Simulation summary

Q: What does r2SCAN meta-GGA give for Re₂SiP₂ in P4̄c2, No. 116?
A: The energy of formation is -0.29 eV per atom.

Task: estimate the HSE06 hybrid DFT result for CrGeO₃ in P3̄1m, No. 162 (temperature: 300) (remark: without scattering by spins).
Answer: lattice thermal conductivity in its best direction at 300 K by the Boltzmann equation in HSE06 66.37 W/(m K), mean lattice thermal conductivity with one isotope of each element at 300 K by the Boltzmann equation in HSE06 57.52 W/(m K), lattice thermal conductivity along a at 300 K by the Boltzmann equation in HSE06 66.37 W/(m K), lattice thermal conductivity along b at 300 K by the Boltzmann equation in HSE06 66.37 W/(m K) and lattice thermal conductivity along c at 300 K by the Boltzmann equation in HSE06 33.19 W/(m K)

Task: estimate the HSE06 with independent particles, at long wavelengths result for Rb₅PdO₂Te in P4/mmm, No. 123.
Answer: long-wave birefringence by independent particles on HSE06's bands 0.103 and long-wave refractive index by independent particles on HSE06's bands 1.89

Task: estimate the r2SCAN meta-GGA result for MgPtBe₄ in F4̄3m, No. 216.
Answer: density 6.96 g/cm³, energy above competing phases -27 meV/atom and cohesive energy 4.26 eV/atom

Task: estimate the r2SCAN meta-GGA result for LiNbN₂ in Pnma, No. 62.
Answer: bulk modulus 119 GPa

Task: estimate the r2SCAN meta-GGA result for NiGa₁₂O₁₉ in R3̄, No. 148 (remark: the magnetic order is undecided).
Answer: largest atomic moment 1.64 μB, magnetisation 0.07 T and lead of parallel spins over the best other order 0.0 meV per magnetic atom

As measured, MnV2O6 (C2/m) has a volume of 11.39 Å³/atom (diffraction).
Task: estimate the r²SCAN+U result for columbite-type MnV₂O₆.
Answer: volume 10.3 Å³ per atom

Task: estimate the rev-vdW-DF2 result for Cu₄Te₃ in R3̄m, No. 166.
Answer: net moment 0.00 μB per atom